Calculated properties

| Compound | Space group | System | Functional | Remark | Result | expt. |
|---|---|---|---|---|---|---|
| PtMn₃F₈ | #111 | - | PBEsol | - | ΔHf -1.67 eV/atom | - |
| AlSc₂BN₄ | #8 | - | PBE | doubtful | mh* (harmonic average over directions) 1.686 m_e | - |
| Pb2SbBr | P3m1 | - | PET-MAD-S 1.6 (machine-learned potential) | - | cell volume per atom 38.6 Å³/atom | - |
| TiHfPb₂O₆ | #25 | +2.4% equibiaxial strain in (001) | PET-MAD-S 1.6+D3(BJ) (machine-learned potential) | - | cell volume per atom 13.8 Å³/atom | - |
| cubic strontium titanate | - | - | HSEsol | - | computed bandgap energy 3.22 eV | band gap = 3.2 eV (powder, photoelectrochemical photocurrent spectrum) |
| Ga₂InMn₉ | #189 | +2% equibiaxial strain in (0001) | SCAN | - | total magnetic moment per atom 2.21 Bohr magnetons per atom | - |
| Al2CoCu | P4/mmm | - | PBEsol | - | total magnetic moment per atom 0.08 Bohr magnetons per atom | - |
| Cu7GeSi | P3m1 | - | r2SCAN+rVV10 | - | density of states N(E) averaged over approximately EF ± 0.2 eV 0.241 states/eV per atom | - |
| orthorhombic perovskite barium titanate | - | - | PBEsol | - | average electron effective mass 0.70 m_e | BaTiO3 (P4mm): electron mass = 6.5 m_e (n-type) |
| NaSbTe₂ | #123 | - | BLYP | - | cell volume per atom 33.4 Å³/atom | - |
| ZnTe | F-43m | +0.8% biaxial strain in the (001) plane | PBE0@PBE | - | computed bandgap energy 2.82 eV | unstrained ZnTe (F-43m): band gap = 2.39 eV (2 K) |
| AlGaN₂ | #8 | -1% equibiaxial strain in (100) | PBEsol | - | cell parameter a 11.62 Å; b 3.115 Å; lattice constant c 7.383 Å; crystal density 4.805 g/cc; avg. NN distance rNN 1.897 Å; shortest N–neighbor distance in the first coordination shell 1.876 Å | - |
| Ni₂LaGe₂ | #139 | - | LAK | - | density of states N(E) averaged over approximately EF ± 0.2 eV 0.762 states/eV per atom | - |
| MnTiCa₂O₆ | #123 | - | revPBE | not the ground state; doubtful | density of states N(E) averaged over approximately EF ± 0.2 eV 0.051 states/eV per atom; spin polarization ratio near the Fermi energy 97.87 % | - |
| LiCoPO4 | Pnma | +1.5% uniaxial strain along [010] | SevenNet-0 (machine-learned potential) | - | strain-induced change in total energy 0.694 meV per atom; axial stress under uniaxial loading (tensile positive) 1.429 GPa | - |
| AlGa₅As₆ | #156 | - | PBE | - | computed lowest direct band-gap energy E_dir 0.605 eV | - |